Formula & Symmetry & Case & experimental value & Method & Result \\
\hline
CeAuGe & P63mc & - & ordered moment = 1.05 μB (for Ce, 1.5 K, neutron powder diffraction) & DFT-PBEsol & average DOS within approximately ±0.4 eV of the Fermi level 2.725 states/eV per atom; spin polarization near E$_{F}$ 67.50 %; highest spin magnetic moment among all atomic sites 0.805 μ_B \\
monoclinic Cr$_{2}$Se$_{2}$Te$_{2}$Ti & Cm & periodic 1/1 multilayer & - & DFT-r2SCAN & magnetic moment 1.14 μB per atom \\